First-principles data

PBEsol run on tetragonal Ca3ZrOsO7 (I4mm) finished: atomic volume = 13.0 Å³ per atom
PBE+D4 run on trigonal Ga3SbAs2 (P3m1) finished: atomic volume = 24.9 Å³ per atom
r2SCAN run on rhombohedral Nb2Si3C3Sn2 (R3m) finished: atomic volume = 15.6 Å³ per atom
PET-OMAD-S (machine-learned potential) run on orthorhombic Hf2ZrC3 (Immm) finished: atomic volume = 12.4 Å³ per atom
r2SCAN run on TaAs (I41md) finished: atomic volume = 17.4 Å³ per atom
LDA run on hexagonal close-packed Nb finished: atomic volume = 17.6 Å³ per atom [experimental value: Nb (Im-3m): volume = 17.98 Å³/atom (diffraction)]
revPBE+D3(BJ) run on TlBi (Pm-3m), at 1 GPa finished: atomic volume = 28.9 Å³ per atom
PBE run on rhombohedral KBe2BO3H2 (R32) finished: atomic volume = 11.8 Å³ per atom
MACE-MPA-0 (machine-learned potential) run on orthorhombic FeGe2 (Fmmm) finished: atomic volume = 14.6 Å³ per atom
PET-OMat-S+D3(BJ) (machine-learned potential) run on monoclinic ordered W0.5Mo0.5S0.25Se1.75 (Pm), biaxially strained by +4.5% in the (001) plane finished: atomic volume = 20.9 Å³ per atom
PBE run on monoclinic Sn2Bi2Se5 (Cm) finished: atomic volume = 30.6 Å³ per atom
PBE run on V3C2F (P-4m2), -1.2% biaxial strain in the (001) plane finished: atomic volume = 10.2 Å³ per atom